Simulation summary

## ordered AgTe₀.₅S₁.₅ (Cc, monoclinic)
r²SCAN results
cell length a: 6.835 Å
unit-cell parameter b: 11.56 Å
c-axis length: 7.937 Å
measured: a = 6.783, b = 11.567, c = 7.693 Å (single crystal, 300 K, single-crystal X-ray diffraction, on the paper's own axes)

## AgSbTe₂ (silver antimony ditelluride) (Fd-3m, cubic), Cl_Te, Cl doping level: 12.5%
r²SCAN results
cell length a: 12.16 Å

## Co8 Mo1 Nb1 Ta2 (P3m1, trigonal)
r²SCAN results
cell length a: 4.762 Å
c-axis length: 7.808 Å

## Ag4 Cd8 Cl1 S15 Tl4 (Cm, monoclinic)
r²SCAN results
cell length a: 25.05 Å
unit-cell parameter b: 8.393 Å
c-axis length: 8.373 Å

## corundum-type vanadium trioxide, C_O, substituted fraction x = 1/24
r²SCAN results
cell length a: 4.973 Å
c-axis length: 13.99 Å
average nearest-neighbor distance at the 4-coordinate dopant site: 1.960 Å
relative change in volume per atom: -0.235 %

## Ta2PdSe6 (C2/m), Nb substituting for Ta, 1 in 6
r2SCAN+D3(BJ) results
cell length a: 12.55 Å
unit-cell parameter b: 3.382 Å
c-axis length: 10.47 Å
average nearest-neighbor distance at the 7-coordinate dopant site: 2.636 Å
relative change in volume per atom: -0.151 %

## Si (elemental silicon) (Ia-3, cubic), Ti_Si, substituted fraction x = 1/64
r²SCAN results
cell length a: 6.644 Å
average nearest-neighbor distance at the 4-coordinate dopant site: 2.532 Å
relative change in volume per atom: -0.116 %

## cubic barium metastannate (Pm-3m, cubic), Cs_Ba, substituted fraction x = 1/8
r²SCAN results
cell length a: 4.142 Å
average nearest-neighbor distance at the 12-coordinate dopant site: 3.025 Å
relative change in volume per atom: 0.813 %

## In1 Ni1 Ru1 Zr1 (F-43m, cubic), vanadium-for-zirconium substitution, substituted fraction x = 1/8
r²SCAN results
cell length a: 6.350 Å
average nearest-neighbor distance at the 8-coordinate dopant site: 2.639 Å
relative change in volume per atom: -1.484 %

## N3 Ta2 V2 (Fmmm, orthorhombic)
r²SCAN results
cell length a: 5.974 Å
unit-cell parameter b: 5.985 Å
c-axis length: 8.429 Å
density: 11.15 g/cm3
average nearest-neighbour interatomic distance: 2.111 Å
V–neighbour distance averaged over the 4 closest atoms: 2.118 Å

## B2 HfRu (Pm-3m)
r²SCAN results
cell length a: 3.225 Å
density: 13.84 g/cm3
average nearest-neighbour interatomic distance: 2.793 Å
shortest interatomic distance: 2.793 Å
measured: a = 3.233 Å (diffraction)

## As2 Co1 La1 (I4/mmm, tetragonal)
r²SCAN results
cell length a: 4.053 Å
c-axis length: 19.84 Å

## L12 MnNi₃ (Pm-3m, cubic), Li_Mn, substituted fraction x = 1/8
r²SCAN results
cell length a: 3.540 Å
average nearest-neighbor distance at the 12-coordinate dopant site: 2.489 Å
relative change in volume per atom: -0.712 %

## SrHgO2 (R-3m)
r²SCAN results
cell length a: 3.840 Å
c-axis length: 19.18 Å

## Pd9 Y2 Zr1 (P4/mmm, tetragonal)
r²SCAN results
cell length a: 4.061 Å
c-axis length: 12.19 Å

## Pb7 S3 Se4 (Cm, monoclinic), As_Se (site 1 of 4), substituted fraction x = 1/12
r²SCAN results
cell length a: 7.448 Å
unit-cell parameter b: 4.271 Å
c-axis length: 24.82 Å
average nearest-neighbor distance at the 6-coordinate dopant site: 2.969 Å
relative change in volume per atom: -0.618 %

## Bi2 Hf4 P1 Sb1 (P-3m1, trigonal), As_Sb, substituted fraction x = 1/4
r²SCAN results
cell length a: 3.948 Å
c-axis length: 13.47 Å
average nearest-neighbor distance at the 6-coordinate dopant site: 2.626 Å
relative change in volume per atom: -1.340 %

## Co1 Mo1 Ti1 V1 (P4mm, tetragonal), Fe_Co, substituted fraction x = 1/8
r²SCAN results
remark: doubtful
cell length a: 3.048 Å
c-axis length: 5.989 Å
average nearest-neighbor distance at the 14-coordinate dopant site: 2.786 Å
relative change in volume per atom: 1.573 %

## C4 Hf1 Si1 Ti6 (P-6m2, hexagonal), Ag_Ti (site 2 of 3), substituted fraction x = 1/24
r²SCAN results
cell length a: 3.068 Å
c-axis length: 18.94 Å
average nearest-neighbor distance at the 3-coordinate dopant site: 2.305 Å
relative change in volume per atom: 0.308 %

## MoAs (molybdenum monoarsenide) (P3m1, trigonal)
r²SCAN results
cell length a: 3.349 Å
c-axis length: 3.326 Å

## Er1 Pd2 Sn1, (110) slab, roughly 9 angstroms thick
GGA-PBEsol results
cell length a: 4.719 Å
unit-cell parameter b: 6.674 Å
average nearest-neighbour interatomic distance: 2.771 Å
distance between the outermost atomic planes: 7.871 Å

## Cu₃Ge (tricopper germanide) (P6₃/mmc, hexagonal)
r²SCAN results
cell length a: 5.238 Å
c-axis length: 4.167 Å
density: 8.830 g/cm3
average nearest-neighbour interatomic distance: 2.569 Å
shortest interatomic distance: 2.564 Å
measured: a = 4.169, c = 7.499 Å (D0_18, phase stable above 636 C)

## Ga6 In1 P7 (R3, rhombohedral), Al_Ga (site 1 of 2), Al doping level: 16.7%
HSE results
cell length a: 10.34 Å
c-axis length: 9.576 Å
average nearest-neighbor distance at the 4-coordinate dopant site: 2.371 Å
relative change in volume per atom: 0.072 %

## Ra1 S3 Sr2 (P-3m1, trigonal)
HSE results
cell length a: 4.391 Å
c-axis length: 10.82 Å
density: 4.569 g/cm3
average nearest-neighbour interatomic distance: 3.084 Å
shortest interatomic distance: 3.054 Å